Computed values

At the PBEsol level, trigonal Ta2C (space group P-31m) (remark: without LO-TO splitting) shows an ω_max(Γ) of 698 cm-1.

At the LDA level, L12 HfPt3 (biaxial ε_∥ = -0.75%, (001) plane) (remark: without LO-TO splitting) shows an ω_max(Γ) of 179 cm-1.

According to N12, orthorhombic PbCdSn2Se4 (space group Pmmm) (sheared by +2.25% between the [100] and [010] axes) (remark: without LO-TO splitting) has an ω_max(Γ) of 140 cm-1.

According to r2SCAN, La3O4Br (space group P4/mmm) (on the lattice of Ac3O4Br) (remark: without LO-TO splitting) has an ω_max(Γ) of 490 cm-1.

At the PET-OMAD-S (machine-learned potential) level, La2AgIn3 (space group P3m1) (remark: without LO-TO splitting) shows an ω_max(Γ) of 153 cm-1.

According to PBEsol, monoclinic CdHgSeTe (space group Pm) (-1.6% uniaxial strain parallel to [001]) (remark: without LO-TO splitting) has an ω_max(Γ) of 175 cm-1.

According to CHGNet 0.3.0 (machine-learned potential), ζ′-Au5Sn (+0.75% uniaxial strain parallel to [0001]) (remark: without LO-TO splitting) has an ω_max(Γ) of 60 cm-1.

At the PBEsol level, hexagonal KAgTe (space group P-6m2) (remark: without LO-TO splitting) shows an ω_max(Γ) of 149 cm-1.

In experiments on InN (F-43m), the highest zone-centre phonon is 457 cm⁻¹ (film, Raman scattering). At the PBEsol level, B1 InN (sheared by +2.25% between the [110] and [001] axes) (remark: without LO-TO splitting) shows an ω_max(Γ) of 275 cm-1.

According to PBEsol, cubic LiAg3 (space group Pm-3m) (same cell size and shape as PtAg3) (remark: without LO-TO splitting) has an ω_max(Γ) of 306 cm-1.

At the PBEsol level, tetragonal La2Mn2O3Te2 (space group I4/mmm) (same cell size and shape as La2Mn2O3Se2) (remark: without LO-TO splitting) shows an ω_max(Γ) of 438 cm-1.

At the r2SCAN level, tetragonal Na2TlNbO4 (space group I-42m) (biaxial ε_∥ = -2%, (001) plane) (remark: without LO-TO splitting) shows an ω_max(Γ) of 811 cm-1.

According to PBEsol, rhombohedral Ga2Al3P5 (space group R3m) (remark: without LO-TO splitting) has an ω_max(Γ) of 461 cm-1.

At the HSE06 level, cubic LiVCoAl (space group F-43m) (biaxial ε_∥ = +2.4%, (001) plane) (remark: without LO-TO splitting) shows an ω_max(Γ) of 531 cm-1.

According to PBEsol, tetragonal ZrGa2Ge (space group P4/mmm) (remark: without LO-TO splitting) has an ω_max(Γ) of 216 cm-1.

At the rigid-ion Morse (force field) level, orthorhombic Ca2ZnO3 (space group Immm) (remark: without LO-TO splitting) shows an ω_max(Γ) of 556 cm-1.